First-principles data

compound  space group  experiment  theory  result
BaZnP2O7  P-1  -  PBEsol  lattice constant a 5.295 Å; lattice constant b 7.383 Å; lattice constant c 7.553 Å; cell angle α 102.54 degrees; cell angle β 92.96 degrees; cell angle γ 94.24 degrees
MgAgAs-type ErPdSb  -  a = 6.472 Å (single crystal, single-crystal X-ray diffraction)  r²SCAN  lattice constant a 6.518 Å